## InTi4N3 (space group P63/mmc)
r²SCAN results
formation enthalpy: -1.6 eV atom⁻¹

## La3AlGe (space group No. 69)
r²SCAN results
formation enthalpy: -0.6 eV atom⁻¹

## Hf4N3 (space group No. 160)
r²SCAN results
formation enthalpy: -1.7 eV atom⁻¹

## Sc4PdPt2 (space group No. 139)
r²SCAN results
formation enthalpy: -1.0 eV atom⁻¹

## BaAg2In5 (space group Immm)
r²SCAN results
formation enthalpy: -0.3 eV atom⁻¹

## Lu5Ge3 (space group P63/mcm)
r²SCAN results
formation enthalpy: -0.9 eV atom⁻¹
lab value: formation enthalpy -745 kJ/mol, or -0.965 eV per atom (give or take 0.023, at 298 K)

## YCoSi2 (space group No. 63)
r²SCAN results
formation enthalpy: -0.7 eV atom⁻¹

## BaZnS2 (space group No. 62)
r²SCAN results
formation enthalpy: -1.7 eV atom⁻¹

## Ba2ZnGe2O7 (space group No. 113)
r²SCAN results
formation enthalpy: -2.4 eV atom⁻¹

## LaSnBi (space group No. 63)
GGA-PBEsol results
formation enthalpy: -0.8 eV atom⁻¹

## α-V2C
r²SCAN results
formation enthalpy: -0.6 eV atom⁻¹
lab value: V2C (phase not stated): formation enthalpy -147.5 kJ/mol (298 K)

## TiCrC2 (space group R-3m)
r²SCAN results
formation enthalpy: -0.4 eV atom⁻¹

## Ca6In2O (space group Fm-3m)
r²SCAN results
formation enthalpy: -1.0 eV atom⁻¹

## Nb4O5 (space group Cmmm)
r²SCAN results
formation enthalpy: -2.4 eV atom⁻¹

## ScZr2In (space group P4/mmm)
r²SCAN results
formation enthalpy: -0.3 eV atom⁻¹

## LaNi2Al5 (space group No. 71)
r²SCAN results
formation enthalpy: -0.6 eV atom⁻¹

## smithsonite (ZnCO3) (space group R-3c)
r²SCAN+rVV10 results
formation enthalpy: -1.6 eV atom⁻¹
lab value: formation enthalpy -812.78 kJ/mol, or -1.6848 eV/atom (smithsonite, 298 K)

## Nb6FeAl (space group No. 200)
r²SCAN+rVV10 results
formation enthalpy: -0.1 eV atom⁻¹

## Sc3MgIn4 (space group No. 139)
r²SCAN results
formation enthalpy: -0.5 eV atom⁻¹

## BaWN3 (space group No. 14)
r²SCAN results
formation enthalpy: -0.8 eV atom⁻¹

## ordered Mn3Ge0.5Si0.5 (space group No. 187)
r²SCAN results
formation enthalpy: -0.2 eV atom⁻¹

## D019 Ti3Al
r²SCAN results
formation enthalpy: -0.3 eV atom⁻¹
lab value: formation enthalpy -23.5 kcal/mol, or -0.255 eV/atom (298 K)

## NiGeTeO6 (space group No. 163)
r²SCAN+U results
formation enthalpy: -1.4 eV atom⁻¹

## Ba4Te2I3 (space group No. 71)
r²SCAN results
formation enthalpy: -2.0 eV atom⁻¹

## Ca2CdAs2 (space group No. 8)
r²SCAN results
formation enthalpy: -1.1 eV atom⁻¹

## AgCdAlTe3 (space group No. 8)
r²SCAN results
formation enthalpy: -0.5 eV atom⁻¹

## ordered Hf0.75Zr0.25O2 (space group No. 3)
r²SCAN results
formation enthalpy: -3.8 eV atom⁻¹

## SiTe (space group Cmc21)
r²SCAN+rVV10 results
formation enthalpy: 0.0 eV atom⁻¹

## rock-salt TaC (space group No. 225)
r²SCAN+rVV10 results
formation enthalpy: -0.7 eV atom⁻¹
lab value: formation enthalpy -142.7 kJ/mol, or -0.7395 eV/atom (cubic, 298 K)

## CsIr2Sb2 (space group No. 139)
r²SCAN+rVV10 results
formation enthalpy: -0.4 eV atom⁻¹

## ThCuAs2 (space group No. 129)
r²SCAN results
formation enthalpy: -0.9 eV atom⁻¹

## Y3InN (space group Pm-3m)
r²SCAN results
formation enthalpy: -1.2 eV atom⁻¹